Formula & Space group & System & Functional & Result & experimental value \\
\hline
zincblende HgTe & - & r2SCAN+rVV10 optimized structure & RPA & incompressibility 44 GPa & bulk modulus = 42.3 GPa (zincblende) \\
IrSb3 & Im-3 & - & r2SCAN0 & theoretical minimum direct band gap 1.51 eV & - \\
wolframite-type O$_{4}$WZn & - & - & PBE+D3 & total (electronic + ionic) dielectric constant 19 & static permittivity = 16.6 \\
sylvanite (AgAuTe$_{4}$) & - & - & PBE, Reuss's bound, as under hydrostatic pressure & incompressibility 26 GPa & bulk modulus = 41.1 GPa (low-pressure monoclinic P2/c, single crystal, 300 K, high-pressure XRD) \\
GaLiO$_{2}$ & Pna2$_{1}$, no. 33 & - & B3LYP & incompressibility 91 GPa & - \\
Al$_{2}$Fe$_{3}$Si$_{4}$ & Cmcm, no. 63 & - & DFT (PBEsol) & heat of formation -0.5 eV per atom & - \\
cubic CsPbCl3 & Pm-3m & - & DFT (r2SCAN) & heat of formation -1.8 eV per atom & - \\
AgBiBr$_{6}$Cs$_{2}$ & Fm$\bar{3}$m, no. 225 & - & vdW-DF2 & C33 35.1 GPa; C44 6.2 GPa; C66 6.2 GPa & C44 = 10.1 GPa (single crystal, 293 K, Brillouin light scattering) \\
rock-salt EuSe & Fm-3m & - & DFT (PBE) & Eu spin magnetic moment m$_{s}$ 6.77 μB & ordered moment = 6.96 μB (NaCl type, for Eu, extrapolated to 0 K) \\
orthorhombic Co$_{2}$Si & - & - & PET-OMat (a learned potential that was trained on PBE), at its own relaxed structure and not DFT's & heat of formation -0.5 eV per atom & formation enthalpy = -27.6 kcal/mol (Co2Si type, orthorhombic) \\
PYb & Fm$\bar{3}$m, no. 225 & - & optB86b-vdW & isotropic shear modulus 41.9 GPa; effective isotropic Young modulus Y 105 GPa; polycrystalline Poisson's ratio ν 0.255; C11 183 GPa; C12 15.7 GPa; C13 15.7 GPa & C11 = 270.3 GPa (NaCl structure, single crystal, Brillouin scattering), C12 = 150.4 GPa (NaCl structure, single crystal, Brillouin scattering) \\
tetragonal BiClO & - & - & PBE+D3 & NAC-corrected ω$_{max}$ at Γ 516 cm⁻¹ & - \\
Heusler Ru$_{2}$SnTi & Fm$\bar{3}$m, no. 225 & - & B3LYP & theoretical minimum direct band gap 0.96 eV & - \\
Zn2MoO4(TeO3) & P21 & on the r2SCAN structure & G0W0@HSE06 & theoretical minimum direct band gap 6.12 eV & - \\
B20 CoSi & P213 & - & optB86b-vdW & Co spin magnetic moment m$_{s}$ 0.00 μB & - \\
CaI$_{2}$ & P$\bar{3}$m1, no. 164 & - & vdW-DF-cx & cell volume per atom 40 Å³/atom & - \\